Simulation summary

Task: estimate the PBE result for PbSnTeSe (space group Cm).
Answer: mean atomic volume 31.5 A^3/atom

Q: What does rev-vdW-DF2 give for 1T-WSe2 (space group P-3m1)?
A: The density ρ is 9.210 g/cc, the average distance from each atom to its closest neighbor is 2.563 Å, the a is 3.292 Å, the length of lattice vector c is 6.565 Å and the minimum distance from W to any other atom is 2.563 Å.
Measurements on WSe2 (hexagonal, P63/mmc) find a density of 9.2 g/cm³ (298 K).

Q: What does PET-OMAD-S (machine-learned potential) give for ordered AlP₀.₇₅Sb₀.₂₅ (space group Amm2)?
A: The ΔH_f is -0.40 eV atom⁻¹.

Task: estimate the PBE result for TaInPb₂O₆ (space group P4/mmm).
Answer: frequency of the lowest Γ-point optical mode (negative values denote imaginary frequencies) -178.9 1/cm

Q: What does r2SCAN give for AlGaInP₃ (space group P3m1) ((0001) biaxial strain, ε = +1%)?
A: The E(ε) − E(0) is 2.384 meV atom⁻¹ and the half-trace of the in-plane stress tensor (compression negative) is 1.700 GPa.

Task: estimate the PBEsol result for L12 PdFe₃ (space group Pm-3m) (at 3 GPa).
Answer: magnetic moment per atom 2.13 μB/atom

Task: estimate the PBEsol result for FeSi (space group Fm-3m) (remark: not the ground state).
Answer: mean atomic volume 12.5 A^3/atom

Q: What does optB86b-vdW give for ZrNbN₂ (space group P4/mmm) (remark: doubtful: the k-mesh, or the interpolation on it, may be too coarse)?
A: The near-Fermi-level density of states (DOS, window half-width ≈ 0.2 eV) is 0.453 states/eV per atom and the average v_F is 8.047 10⁵ m/s.

Task: estimate the PET-OMAD-S (machine-learned potential) result for B₂SbN (space group P-4m2).
Answer: mean atomic volume 11.7 A^3/atom

Q: What does PBEsol give for LaCd₄Ba (space group F-43m) (under uniaxial strain of -1.5% in the [001] direction)?
A: The density ρ is 7.577 g/cc, the average distance from each atom to its closest neighbor is 3.184 Å, the shortest bond length from La to its first coordination sphere is 3.526 Å, the longest La–neighbour distance in the first coordination sphere is 3.725 Å and the average transverse strain is 0.434 %.

Task: estimate the CHGNet 0.3.0 (machine-learned potential) result for Bi₃SbPO₄Cl (space group Cm) ((001) biaxial strain, ε = +2.4%).
Answer: mean atomic volume 20.3 A^3/atom

Q: What does PBE give for Te-I ((0001) biaxial strain, ε = +2%)?
A: The strain perpendicular to the (0001) plane is -1.203 %.

Task: estimate the PET-OMat-S (machine-learned potential) result for NiTiSi₄ (space group F222).
Answer: mean atomic volume 13.3 A^3/atom

Q: What does PBEsol give for Cu₄Na₂S₃ (space group C2/m) ((010) biaxial strain, ε = +2.4%)?
A: The mean atomic volume is 16.6 A^3/atom.
When unstrained Cu4Na2S3 (C2/m) is measured, the volume is 16.50 Å³/atom (diffraction).

Q: What does r2SCAN+rVV10 give for PtMoSe₄ (space group Cmmm)?
A: The magnetic moment per atom is 0.17 μB/atom.

Q: What does r2SCAN give for dhcp La (space group P63/mmc) (started as P63/mmc)?
A: The density ρ is 6.163 g/cc, the average distance from each atom to its closest neighbor is 3.724 Å, the a is 3.786 Å, the length of lattice vector c is 12.06 Å and the minimum distance from La to any other atom is 3.724 Å.
In experiments on La (P63/mmc), the density is 6.17 g/cm³ (hexagonal close-packed, 293 K) and a = 3.77, c = 12.131 Å (hexagonal, ABAC stacking, 293 K).